Simulation summary

| formula | symmetry | case | method | remark | result | measured |
|---|---|---|---|---|---|---|
| NiCuAl2 | P4/mmm | (110) surface, 6.2 Å film | GGA-PBEsol | - | surface energy 1.51 J/m2 | - |
| ordered MoSeTe₀.₅S₀.₅ | - | tin at the molybdenum position (next to 2 Mo, 2 S, 3 Se and 1 Te) in a sheet, substitution level 1/12 | SevenNet-l3i5 (machine-learned potential) | - | substitution energy 0.92 eV | - |
| rutile HfO2 | P42/mnm | C substituting for O, 1 in 16 | r²SCAN | - | net spin moment of the cell 2 μB; largest spin moment on one atom 0.742 μB | - |
| MgInAlO₄ | #160 | neutral aluminum self-interstitial, supercell size: 28 atoms, reference: pure elements | r²SCAN | doubtful: it includes the strain energy of another functional's geometry | defect formation energy 4.13 eV | - |
| SC16 GaAs(0 0 1) surface | - | film thickness 10.6 Å | Tersoff (force field) | - | surface energy 0.76 J/m2 | GaAs (zinc-blende, F-43m): surface energy = 0.86 J/m² ((110) face) |
| CoNiSi4 | R-3m | - | WC | - | density of states within about 0.2 eV of the Fermi level 0.179 states/eV per atom | - |
| c-BP(1 1 0) surface | - | film thickness 8.0 Å | DFT-LDA | - | electron affinity 5.35 eV | - |
| GaVC2 | P63mc | - | PET-OMAD-S (machine-learned potential) | - | volume 11.8 Å³/atom | - |
| SrSi2 | P4132 | (001) surface, 8.1 Å film | HSE | - | calculated band gap 0.00 eV | bulk SrSi2 (P4332): band gap = 0.04 eV (polycrystal, electrical transport) |
| La₄S₅O(0 1 0) surface | #8 | film thickness 8.6 Å | GGA-PBE | - | mean distance to the nearest neighbour 2.601 Å; distance between the film's outermost nuclei 7.899 Å; shortest distance between two atoms 2.010 Å | - |
| RbAuI₂Br | #2 | - | GGA-PBEsol | doubtful | lattice constant a 7.597 Å; lattice constant c 8.281 Å; mean distance from I to its nearest neighbour 2.649 Å; mean distance from Br to its nearest neighbour 2.469 Å | - |
| MgCdZnTe₃ | #186 | - | PET-OMAD-S (machine-learned potential) | - | shear modulus (Hill average) 14.62 GPa; Young's modulus (Hill average) 39.10 GPa; elastic constant C11 59.74 GPa; elastic constant C12 32.07 GPa; elastic constant C13 26.08 GPa; elastic constant C33 72.42 GPa | - |